Calculated properties

Ba3SrNb2O9 (P-3m1, No. 164), biaxial ε∥ = -1.5%, (10-10) plane
functional: SevenNet-0 (machine-learned potential)
volume: 16.1 Å³/atom
lab value: unstrained Ba3SrNb2O9 (P63/mmc): volume 16.33 Å³/atom (diffraction)

MgZrAuAg (F-43m)
functional: LDA
volume: 17.8 Å³/atom

ordered Ba0.5Ca0.5Te (P4/mmm, No. 123)
functional: PET-OMat-S (machine-learned potential)
volume: 39.3 Å³/atom

orthorhombic indium monosulfide (Pnnm, No. 58)
functional: PET-OMAD-S (machine-learned potential)
volume: 23.1 Å³/atom
lab value: volume 23.29 Å³/atom (diffraction)

AlInGa2N2As2 (Pm), +4.5% biaxial strain in the (001) plane
functional: PET-OMat-S (machine-learned potential)
volume: 19.0 Å³/atom

CaRu2O6 (P-31m, No. 162)
functional: r2SCAN
volume: 12.5 Å³/atom

Ba3Sc4O9 (R-3)
functional: r2SCAN
volume: 14.4 Å³/atom

Cd6S3Se2Te (R3m, No. 160)
functional: PBEsol
volume: 27.3 Å³/atom

RbLaSnBr6 (P312, No. 149)
functional: PBEsol
volume: 40.7 Å³/atom

CaRuZn (Imma)
functional: N12
volume: 17.8 Å³/atom

HgMoO4 (C2/c), +2.4% biaxial strain in the (100) plane
functional: PBEsol
volume: 14.0 Å³/atom
lab value: unstrained HgMoO4 (C2/c): volume 13.58 Å³/atom (diffraction)

ZrTaSi (P4/nmm, No. 129)
functional: r²SCAN+SOC
volume: 18.1 Å³/atom